Simulation summary

[HSE06] K2NaNbSe4 (I-42m), (001) surface, 10.9 Å film: calculated band-gap energy = 2.25 eV
[HSE06] ScCoGa₃ (#221), point defect V_Co⁰, 30-atom cell, from the pure elements (remark: doubtful: it includes the strain energy of another functional's geometry): energy of formation = 1.31 eV
[optB88-vdW] Mg₂Zn₅O₇ (#12): calculated largest eigenvalue gap in the neighborhood of the Fermi level = 1.720 eV, calculated E_gap (HOMO-LUMO) = 1.720 eV
[rMS-RPBEl] Li2MgIn (Fm-3m), (110) surface, 14.1 Å film (remark: doubtful: it includes the strain energy of another functional's geometry): E_surf = 0.67 J/m2
[HSE06] SrAu₃Sn₂ (#2): DOS within ~0.4 eV of EF = 0.284 states/eV per atom
[PBEsol] ZrTi₂N₃ (#139), point defect V_Ti⁰, 30-atom cell, from the pure elements: energy of formation = 3.13 eV
[optPBE-vdW] MgCu2SiS2Se2 (Fmm2): calculated band-gap energy = 1.07 eV
[MACE-MPA-0 (machine-learned potential)] WIr₂Al₈(0 0 1) surface (#71), 16.5 Å film: E_surf = 1.65 J/m2
[r2SCAN] ScCoTiSi₂ (#12), point defect Sc_Ti⁰, 30-atom cell, from the pure elements: energy of formation = -0.14 eV
[WC] Li₂O (lithium oxide) (#136), point defect S_O, 1 in 8: calculated largest eigenvalue gap in the neighborhood of the Fermi level = 2.865 eV, calculated E_gap (HOMO-LUMO) = 2.865 eV [lab value: undoped Li2O (Fm-3m): band gap 8.0 eV]
[PBEsol] Al₅P₄Sb(0 1 0) surface (#8), 7.9 Å film: E_vac − E_CBM = 4.42 eV
[SevenNet-l3i5 (machine-learned potential)] GaAlCl₄ (gallium(I) tetrachloroaluminate) (#14), (0 0 1) surface, 9.4 Å film: E_surf = 0.01 J/m2
[HSE06] TaMo₂ (#164), point defect W_Mo (next to 2 Mo and 6 Ta), 1 in 24: DOS within ~0.4 eV of EF = 0.433 states/eV per atom
[MACE-MPA-0+D3(BJ) (machine-learned potential)] Cs₂SrMgBr₆ (#225): bulk modulus K = 23 GPa
[PBEsol] YNi₂Zn₄(0 0 1) surface (#136), 10.1 Å film: work function Φ = 4.32 eV
[LDA] ScPd4As2 (P42/mnm), Pb substituting for As, 1 in 8: DOS within ~0.4 eV of EF = 0.601 states/eV per atom
[PBEsol] RbGaPH(112̄0) surface (#156), 3.9 Å film: E_surf = 0.41 J/m2
[r2SCAN] MnZnCr₄S₈ (#119), point defect Ti_Cr, 1 in 8: net spin magnetic moment per cell = 12 μ_B, highest spin magnetic moment among all atomic sites = 4.211 μ_B
[PBEsol] Rb₂VCl₃F(1 0 0) surface (#71), 4.2 Å film (remark: not the ground state): highest spin magnetic moment among all atomic sites = 2.180 μ_B
[r2SCAN] InAlN2 (Pmn21), neutral In-on-Al antisite (site 2 of 2), 32-atom cell, from the pure elements: energy of formation = 3.03 eV
[PBEsol] Zn₂TeSe (#26) (remark: doubtful): static dielectric constant ε0 = 10.8
[MS-PBEl] ThPtAl (#157), point defect V_Th⁰, 54-atom cell: DOS within ~0.4 eV of EF = 0.533 states/eV per atom
[r2SCAN] NbFeP(0 1 0) surface (#62), 7.1 Å film: net spin moment = 0.60 μB per atom
[PBEsol] Ti₂RhNiSb₂(112̄0) surface (#160), 10.5 Å film: work function Φ = 4.36 eV